Calculated properties

- SnAgBa in P-6m2, no. 187: SevenNet-0 (machine-learned potential) (remark: doubtful: it relaxed to a cell whose proportions differ from the given one's by over 8%) stiffness matrix element C44 13.18 GPa, Poisson's ratio (Voigt–Reuss–Hill average) 0.314, aggregate compressional wave velocity V_P 2.950 km/s, polycrystalline shear wave velocity 1.536 km/s, θ_D^el 158.8 K
- SnCaKRbO4 in P2/m, no. 10: PBEsol (remark: doubtful) harmonic mean of the directional hole effective masses 1.295 m_0
- KCd2BO3BrCl in R3: Hartree-Fock stiffness matrix element C33 25.51 GPa, stiffness matrix element C44 4.78 GPa, Poisson's ratio (Voigt–Reuss–Hill average) 0.317, aggregate compressional wave velocity V_P 3.585 km/s, polycrystalline shear wave velocity 1.854 km/s, θ_D^el 205.2 K
- CdTe: HSE06 theoretical band gap 1.5 eV; vs expt.: band gap = 1.45 eV (bulk)
- Cu6AuSi in P-6m2, no. 187: PET-MAD-S 1.6 (machine-learned potential) (remark: without LO-TO splitting) maximum zone-center phonon frequency (no LO-TO splitting) 250 cm⁻¹
- CaYPtGa in Amm2: HSE06 theoretical band gap 0.0 eV
- In2Pb2STe4 in P-3m1, no. 164: r2SCAN+rVV10 formation enthalpy -0.5 eV/atom
- Ge4Sn2S4TeSe in Cm, no. 8, -1% biaxial strain in the (001) plane: PBEsol cell volume per atom 22 Å^3/atom
- HgMg6Se3Te4 in R3m, no. 160: PET-MAD-S 1.6 (machine-learned potential) formation enthalpy -1.1 eV/atom
- RbGdIn2I6 in R3: r2SCAN cell volume per atom 49 Å^3/atom
- V4NbGe in Cmmm, no. 65: PET-MAD-S 1.6 (machine-learned potential) formation enthalpy -0.2 eV/atom
- Hg2PbMgS4 in I-42m, no. 121: HSE06 theoretical E_g (direct) 2.388 eV
- Ag3SiF7 in Cm, no. 8: GW (G₀W₀@r2SCAN) theoretical E_g (direct) 3.986 eV
- Bi4Te4SeS in P2/m: LDA cell volume per atom 31 Å^3/atom
- Re3S5Se in P3m1, no. 156: r2SCAN+D3(BJ)-ATM density of states N(E) averaged over approximately E_F ± 0.2 eV 0.875 states/eV per atom
- Ta2IrPtCu2Al2 in P-4m2: HSE06 (remark: doubtful: it includes the strain energy of another functional's geometry) formation enthalpy -0.6 eV/atom
- GaIn2Zr in I4/mmm, no. 139, at 1.5 GPa: HSE06 density of states N(E) averaged over approximately E_F ± 0.2 eV 0.256 states/eV per atom, ⟨v_F⟩ 8.475 10⁵ m/s
- BiLaNa2TeS3 in Pm, no. 6, +1% uniaxial strain along [001], other dimensions held: PBEsol (remark: without LO-TO splitting) maximum zone-center phonon frequency (no LO-TO splitting) 241 cm⁻¹
- MoPtNi2 in I4/mmm: PBEsol formation enthalpy -0.2 eV/atom
- NbAlPb2O6 in P4/mmm, no. 123: r2SCAN formation enthalpy -2.3 eV/atom
- ZnRh2Nb in I4/mmm, no. 139: LDA density of states N(E) averaged over approximately E_F ± 0.2 eV 0.377 states/eV per atom, ⟨v_F⟩ 5.563 10⁵ m/s
- Ga2Ni2YMg in P-3m1, no. 164: PET-OMat-S (machine-learned potential) min. optical phonon freq. at Γ (imag. as negative) 73.96 cm⁻¹
- InScMgCa in F-43m, no. 216: HSE06 (remark: without LO-TO splitting) maximum zone-center phonon frequency (no LO-TO splitting) 229 cm⁻¹
- La2SrO4 in C2/m, no. 12: rVV10 bulk modulus K 51 GPa
- CO2 in R-3m: HSE06+D3 (remark: without LO-TO splitting) maximum zone-center phonon frequency (no LO-TO splitting) 2408 cm⁻¹; vs expt.: CO2 (alpha-CO2 (cubic), Pa-3): highest zone-centre phonon = 2344 cm⁻¹ (film, 65 K, infrared transmission spectroscopy)
- Mo2W in P-1, no. 2, +3% biaxial strain in the (010) plane, other dimensions held: EAM (force field) (remark: without LO-TO splitting) maximum zone-center phonon frequency (no LO-TO splitting) 256 cm⁻¹
- HgRh2Ca2 in Immm, no. 71: PBEsol min. optical phonon freq. at Γ (imag. as negative) 74.08 cm⁻¹
- W2Co3Al in Cmmm, -1.2% biaxial strain in the (001) plane: EAM (force field) (remark: doubtful: it relaxed to a cell whose proportions differ from the given one's by over 8%) E(ε) − E(0) 1.964 meV/atom, mean biaxial stress (tension positive) -1.897 GPa
- Sc4S in R-3m, no. 166: PBEsol formation enthalpy -0.7 eV/atom
- CdHgZn2Te3Se in Cm: r2SCAN cell volume per atom 30 Å^3/atom
- Mn3Al2Hf in P4/mmm, no. 123, +3.6% shear strain between [100] and [001]: r2SCAN min. optical phonon freq. at Γ (imag. as negative) 114.5 cm⁻¹
- GaMn2Ti in Fm-3m, no. 225, on the lattice of WMn2Ga: LDA net magnetic moment μ 0.7 μB/atom